MgAgSb (I-4c2): calculated and measured properties

Lattice constant c: calculated: r²SCAN 12.65 Å; PBEsol 12.56 Å | experiment: 12.696 Å (295 K, powder XRD)
Lattice thermal conductivity at 300 K: calculated: Boltzmann equation in r2SCAN+rVV10 0.52 W/(m K) | experiment: 0.85 W/(m K) (thermal conductivity, 300 K, less the electrons' part, fit to measured lattice thermal conductivity)
Lattice constant a: calculated: r²SCAN 9.222 Å; PBEsol 9.145 Å | experiment: 9.176 Å (295 K, powder XRD)
Band gap: calculated: HSE06 0.30 eV; r2SCAN+rVV10 0.27 eV; r2SCANh 0.55 eV; r²SCAN 0.24 eV | experiment: 0.16 eV (estimate from experiment)
Volume: calculated: r2SCAN+rVV10 22.1 Å³/atom; r2SCANh 22.33 Å³/atom; r²SCAN 22.41 Å³/atom | experiment: 22.27 Å³/atom (diffraction)